Simulation summary

formula & space group & system & experimental value & method & remark & result \\
\hline
MnAu$_2$ & I4/mmm, no. 139 & pressure: 15 GPa & MnAu2 (I4/mmm) at ambient pressure: ordered moment 3.6 μB (powder, for Mn, 0 K, neutron diffraction) & GGA-PBEsol & - & DOS near E$_F$ (about ±0.2 eV) 0.299 states/eV per atom; mean Fermi velocity ⟨v$_F$⟩ 8.143 10⁵ m/s; degree of spin polarisation around E$_F$ 1.20 %; highest spin moment of any atom 3.754 Bohr magnetons \\
MoRu & P-6m2 & +2% uniaxial strain along [11-20], other dimensions held & - & MACE-MPA-0 (machine-learned potential) & - & energy relative to the unstrained structure 6.488 meV per atom; σ$_{uniaxial}$ (tensile > 0) 6.766 GPa \\
GaAlAsSb & R3m & - & - & GGA-PBEsol & - & c$_{13}$ 30.84 GPa; c$_{33}$ 121.0 GPa; c$_{44}$ 30.15 GPa \\
hafnium titanate & P-4m2, no. 115 & pressure: 10 GPa & - & PBE0 & - & calculated lowest direct bandgap 4.703 eV \\
LiBiSe$_3$ & R-3c, no. 167 & - & - & GGA-PBEsol & - & DOS near E$_F$ (about ±0.2 eV) 0.518 states/eV per atom \\
Mn$_2$FeSi & Fm-3m, no. 225 & - & - & GGA-PBE & not the ground state & net spin moment 0.54 Bohr magnetons per atom \\
tungsten diphosphide & C2/m, no. 12 & under uniaxial strain of +1.5% in the [010] direction & - & GGA-PBE & - & DOS near E$_F$ (about ±0.2 eV) 0.296 states/eV per atom \\
Ti$_2$Ni$_2$GeSi$_3$ & Pm, no. 6 & biaxial ε$_∥$ = +2%, (001) plane & - & PET-OMat-S (machine-learned potential) & - & energy relative to the unstrained structure 5.939 meV per atom; mean biaxial stress (tension positive) 3.222 GPa \\
rocksalt sodium bromide & - & - & band gap 7.7 eV (single crystal) & GW (G0W0 from PBE) & - & calculated lowest direct bandgap 6.676 eV \\
Al$_2$AsSb & F-43m, no. 216 & biaxial ε$_∥$ = -0.5%, (001) plane & - & MACE-MPA-0 (machine-learned potential) & - & cell volume per atom 26.3 Å3/atom \\
Zn$_4$SeS$_3$ & P-43m, no. 215 & - & - & HSEsol & - & calculated energy gap 2.98 eV \\
rock-salt SnS & Fm-3m & at 2 GPa & SnS (NaCl type, Fm-3m) at ambient pressure: a = 5.8 Å (298 K); SnS (Pnma) at ambient pressure: density 5.08 g/cm³ (288 to 298 K) & GGA-PBEsol & - & unit-cell edge length a 5.685 Å; theoretical density 5.449 g/cm³; mean nearest-neighbour distance 2.843 Å; average distance from the Sn site to its 6 nearest neighbors 2.843 Å \\
GeYInSe$_4$ & I-4m2, no. 119 & - & - & LAK & doubtful: it includes the strain energy of another functional's geometry & E$_{form}$ -0.83 eV/atom \\
MgGeTi2O6 & R3 & -3% biaxial strain in the (11-20) plane & - & SevenNet-0+D3(BJ) (machine-learned potential) & - & cell volume per atom 10.7 Å3/atom \\
WMoSe2Te2 & P-6m2 & -2% uniaxial strain along [11-20] & - & HSE06@PBE & - & calculated energy gap 0.89 eV \\
Eu$_2$GaAl$_3$ & R-3m, no. 166 & - & - & SCAN & - & highest spin moment of any atom 6.634 Bohr magnetons \\
bcc Fe & Im-3m & started as Fmmm & C11 237 GPa (α, bcc, single crystal, 298 K), C12 141 GPa (α, bcc, single crystal, 298 K) & GGA-PBEsol & doubtful & c$_{11}$ 319.6 GPa; c$_{12}$ 167.5 GPa \\
MnFe2Pd3Ni6 & Pmm2 & +0.8% biaxial strain in the (001) plane & - & vdW-DF-C09 & - & DOS near E$_F$ (about ±0.4 eV) 0.816 states/eV per atom; degree of spin polarisation around E$_F$ -41.18 %; highest spin moment of any atom 3.361 Bohr magnetons \\
RbTlV2O6 & Pm & - & - & PBE+U & - & cell volume per atom 16.5 Å3/atom \\
Au$_3$CuSn$_4$ & P2/m, no. 10 & under uniaxial strain of -1.5% in the [001] direction & - & r²SCAN & - & DOS near E$_F$ (about ±0.2 eV) 0.319 states/eV per atom; energy relative to the unstrained structure 0.719 meV per atom; σ$_{uniaxial}$ (tensile > 0) -0.791 GPa \\
HfSi$_3$O$_8$ & C2/m, no. 12 & sheared by +2.25% between the [010] and [100] axes & - & SevenNet-l3i5 (machine-learned potential) & - & energy relative to the unstrained structure 2.367 meV per atom; shear stress component 3.710 GPa \\
zinc silicon nitride & R3m, no. 160 & pressure: 5 GPa & - & GGA-PBEsol & - & average electron effective mass 0.24 m₀ \\
Nb3AsP2 & Imm2 & +1% uniaxial strain along [100] & - & PET-OMat-S (machine-learned potential) & - & energy relative to the unstrained structure 0.969 meV per atom; σ$_{uniaxial}$ (tensile > 0) 1.885 GPa \\
CuCrO2 & R-3m & at 6 GPa & CuCrO2 (R-3m) at ambient pressure: band gap 3.2 eV & GGA-PBE & - & calculated energy gap 0.00 eV \\
NbWS$_4$ & Cm, no. 8 & - & - & GFN1-xTB (tight binding) & - & cell volume per atom 16.3 Å3/atom \\
CsNa4 & Immm & - & - & r²SCAN & - & cell volume per atom 52.0 Å3/atom \\
rocksalt caesium iodide & - & ε$_{biax}$ = +3% in the (001) plane, all other strains zero & unstrained CsI (Pm-3m): highest zone-centre phonon 63.71 cm⁻¹ (measured phonon dispersion) & PBE+D3(BJ) & without LO-TO splitting & highest Γ-point phonon frequency 66 1/cm \\
Ta$_2$MoReS$_8$ & Cm, no. 8 & biaxial ε$_∥$ = +1.2%, (100) plane & - & r2SCAN+D3(BJ) & - & cell volume per atom 18.7 Å3/atom \\
Ge$_5$Si$_2$C & P3m1, no. 156 & under uniaxial strain of -3% in the [11-20] direction & - & GGA-PBEsol & - & average strain perpendicular to the loading direction 0.696 % \\
W$_2$Ta$_2$S$_3$Se$_5$ & P3m1, no. 156 & - & - & PW91 & - & calculated energy gap 0.00 eV \\
InB$_4$Sb$_5$ & R3m, no. 160 & - & - & revTPSS & - & DOS near E$_F$ (about ±0.2 eV) 0.245 states/eV per atom \\
FeRuTe₄ & P2/m & +2% uniaxial strain along [010], other dimensions held & - & LDA & without LO-TO splitting & highest Γ-point phonon frequency 273 1/cm \\